Calculated properties

half-Heusler NiScSb (space group F4̄3m, no. 216), +2.4% uniaxial strain along [001] / PET-OMat-S+D3(BJ) (machine-learned potential) / E(ε) − E(0) 6.082 meV/atom / σ_uniaxial (tensile > 0) 4.356 GPa
Pd₂LaGe₂ (space group I4/mmm, no. 139) / DFT (PBEsol) / ΔHf -0.9 eV per atom
AgLi (space group R3̄m, no. 166) / DFT (PBEsol) (remark: doubtful) / mass per unit volume 6.360 g/cc [experimental value: AgLi (CsCl type, Pm-3m): density 5.99 g/cm³]
ZnK₄AsP (space group R3m, no. 160) / PBE+D3 / bulk modulus 18 GPa
rock-salt lanthanum monosulfide, +2% biaxial strain in the (001) plane / PET-MAD-S 1.6 (machine-learned potential) / atomic volume 26 Å³ per atom [experimental value: unstrained LaS (Fm-3m): volume 24.24 Å³/atom (diffraction)]
L12 Ga₃Sc (space group Pm3̄m, no. 221), -2.25% biaxial strain in the (111) plane / PET-OMAD-S (machine-learned potential) / atomic volume 16 Å³ per atom [experimental value: unstrained Ga3Sc (Pm-3m): volume 17.17 Å³/atom (diffraction)]
2H-CuScO₂ (space group P6₃/mmc, no. 194) / revTPSS (remark: doubtful) / electron effective mass 1.03 mₑ
cubic BiAuCa / WC / computed band-gap energy 0.0 eV
C15 ZrMo2 (space group Fd-3m) / WC / atomic volume 18 Å³ per atom [experimental value: volume 18.36 Å³/atom (diffraction)]
WTiN₂ (space group P6̄m2, no. 187) / r2SCAN meta-GGA / atomic volume 10 Å³ per atom
cubic boron phosphide, +2.4% uniaxial strain along [001] / DFT-LDA / hole eff. mass (directional harmonic avg.) 0.279 mₑ / E(ε) − E(0) 6.467 meV/atom / σ_uniaxial (tensile > 0) 7.854 GPa
MgO (space group Fm-3m), -1% biaxial strain in the (001) plane / PBE+D3(BJ) / atomic volume 9 Å³ per atom [experimental value: unstrained MgO (Fm-3m): volume 9.33 Å³/atom (diffraction)]
Ru₃NbAl₂ (space group P4/mmm, no. 123) / PET-OMAD-S (machine-learned potential) / bulk modulus 214 GPa
Mg₃SrO₄ (space group Pm3̄m, no. 221) / PBEsol+D3(BJ) / bulk modulus 125 GPa
CuAu-ordered GaAlAs2 (space group P-4m2) / DFT (PBEsol) / hole eff. mass (directional harmonic avg.) 0.161 mₑ / isotropic shear modulus μ (Hill approximation) 41.09 GPa / E_Hill 103.3 GPa / Poisson's ratio (Hill) 0.257 / empirically estimated Vickers hardness 6.205 GPa
WMoSr₂O₈ (space group I4̄, no. 82) / r2SCAN meta-GGA (remark: doubtful) / electron effective mass 3.40 mₑ
antifluorite magnesium stannide, -1.5% biaxial strain in the (001) plane / WC+SOC / density of states within about 0.2 eV of the Fermi energy 0.089 states/eV per atom
alpha-beryllium sulfate, -1% biaxial strain in the (001) plane / DFT (PBEsol) / elastic stiffness constant C33 98.41 GPa / elastic stiffness constant C44 35.81 GPa / E(ε) − E(0) 0.528 meV/atom / average in-plane normal stress (+ tensile, − compressive) -0.463 GPa / Poisson's ratio (Hill) 0.123 / speed of sound (longitudinal, polycrystalline) 5.627 km/s
B1 strontium selenide, +0.75% uniaxial strain along [001] / DFT (PBEsol) / atomic volume 30 Å³ per atom [experimental value: unstrained SrSe (Fm-3m): volume 30.23 Å³/atom (diffraction)]
In2PSb (space group P-4m2) / PBE+D3 / atomic volume 31 Å³ per atom
rock-salt scandium monosulfide / PET-OMAD-S (machine-learned potential) (remark: without LO-TO splitting) / highest Γ-point phonon frequency 332 cm^-1
rock-salt lead selenide (space group Fm3̄m, no. 225) / DFT (PBEsol) / a-axis length 6.104 Å / mass per unit volume 8.359 g/cc / mean nearest-neighbor separation 3.052 Å [experimental value: a = 6.124 Å (halite, 298 K), density 8.1 g/cm³ (clausthalite, cubic, single crystal)]
MgBeSe2 (space group P3m1) / DFT (PBE) / electron effective mass 0.20 mₑ
Pd₂SrAs₂ (space group Fmmm, no. 69) / DFT (PBEsol) / bulk modulus 93 GPa